formula, symmetry, system, functional, remark, highest optical phonon frequency at Γ [cm-1], observed
Ta₂NbSbO₁₀, #6, -, PET-OMAD-S (machine-learned potential), without LO-TO splitting, 975, -
PbSn₃O₈, #65, -, revPBE, without LO-TO splitting, 653, -
In₂Cu, #225, -0.8% [001] uniaxial strain, PET-OMat-S (machine-learned potential), without LO-TO splitting, 141, -
anatase TiO₂, -, under biaxial strain of +1% in the (001) plane, PET-MAD-S 1.6 (machine-learned potential), without LO-TO splitting, 579, "unstrained TiO2 (anatase, I41/amd): highest zone-centre phonon 639 cm⁻¹ (powder, Raman)"
TaZrV2Si4, Pmm2, -, PET-OMat-S (machine-learned potential), without LO-TO splitting, 404, -
HfSiN2, P4/mmm, -, PET-OMat-S (machine-learned potential), without LO-TO splitting, 498, -
Sn₂GeSi, #25, under biaxial strain of +2% in the (001) plane, DFT (PBE), without LO-TO splitting, 318, -
KLaTi2O6, Amm2, -, DFT (PBE), without LO-TO splitting, 709, -
NaNO2, Imm2, +4.5% shear strain between [001] and [100], DFT (PBEsol), without LO-TO splitting, 1343, "unstrained NaNO2 (Imm2): highest zone-centre phonon 1327 cm⁻¹ (powder, Raman)"
YBi₂O₄Cl, #123, under biaxial strain of +0.75% in the (110) plane, DFT (PBEsol), without LO-TO splitting, 529, -
LaIrSi₃, #107, under biaxial strain of -0.75% in the (110) plane, r2SCAN meta-GGA, without LO-TO splitting, 388, -
Cs₂Tl₂Br₃F₃, #160, -, PET-MAD-S 1.6 (machine-learned potential), without LO-TO splitting, 366, -
TaNb₂C₃, #38, -, SevenNet-l3i5 (machine-learned potential), without LO-TO splitting, 500, -
GaInN₂, #156, -, MACE-MPA-0 (machine-learned potential), without LO-TO splitting, 634, -
BeSc2P2S, P-6m2, -, r2SCAN meta-GGA, without LO-TO splitting, 931, -
LaB₂, #191, under biaxial strain of -1.5% in the (11-20) plane, DFT (PBEsol), without LO-TO splitting, 621, -